crystal; symmetry; case; functional; a-axis lattice constant [Å]; cell length c [Å]; volumetric mass density [g/cc]; average nearest-neighbor distance ⟨dNN⟩ [Å]; shortest Sn nearest-neighbour distance [Å]; distance from Sn to its farthest first-shell neighbor [Å]; measured
LiNbO3-type ZnSnO3; R3c; +3% uniaxial strain along [1-100]; r2SCAN; 5.375; 13.90; 6.788; 2.005; 2.032; 2.129; unstrained ZnSnO3 (R3c): a = 5.262, c = 14.003 Å (powder)